formula & space group & case & functional & remark & result & expt. \\
\hline
Cd3PbSTe3 & P3m1 & - & r2SCAN+SOC & - & electron effective mass 0.37 m0 & - \\
ZrAlB4 & #47 & superlattice period 1 + 1 & PBEsol & - & ΔEf -0.50 eV/atom & - \\
K2CdTiO4 & #82 & - & GW (G0W0@HSE06) & - & computed lowest direct bandgap 5.632 eV & - \\
LaLu3N2Se2F2 & #8 & +1% (010) biaxial strain & PET-MAD-S 1.6 (machine-learned potential) & - & E_strain 1.662 meV/atom; half-trace of the in-plane stress tensor (compression negative) 1.383 GPa & - \\
ordered BaSn0.75Ge0.25O3 & #1 & - & HSE06 & - & V/N 18.4 A^3/atom & - \\
LiAg2Ge & #225 & - & r2SCAN+rVV10 & - & V/N 15.8 A^3/atom & volume = 15.82 Å³/atom (diffraction) \\
InAl3N2As2 & P3m1 & - & PBE0 & - & computed band gap Eg 0.44 eV & - \\
GeTe3 & #123 & - & PET-OMAD-S (machine-learned potential) & without LO-TO splitting & highest phonon wavenumber at q = 0 (without LO–TO splitting) 165 1/cm & - \\
NbWSe4 & #8 & - & r2SCAN+rVV10 & - & computed band gap Eg 0.00 eV & - \\
La2PdCu & P4/mmm & - & HSE06 & - & ΔEf -0.51 eV/atom & - \\
chalcopyrite AgAlTe2 & - & under an applied pressure of 2 GPa & WC & - & computed band gap Eg 1.26 eV & AgAlTe2 (I-42d) at ambient pressure: band gap = 2.27 eV (300 K, room-temperature measurement quoted from Tell et al.) \\
BaAg2SiS3Se & #8 & - & r2SCAN & - & mean S NN distance 2.128 Å & - \\
Ni2MgSb & Fm-3m & - & HSE06 & - & V/N 14.2 A^3/atom & volume = 13.84 Å³/atom (diffraction) \\
BiPO4 & #63 & - & PBEsol & - & θD^el 328.0 K & - \\
YCoAl2 & #63 & - & r2SCAN & - & ΔEf -0.51 eV/atom & - \\
MgIn2SnO6 & R3 & -0.5% uniaxial strain along [1-100] & PBEsol & - & wavenumber of the lowest-lying optical phonon at the Brillouin zone centre (negative if imaginary) 133.4 1/cm; one-third of the trace of the high-frequency dielectric tensor 4.503; directionally averaged long-wavelength refractive index 2.122 & - \\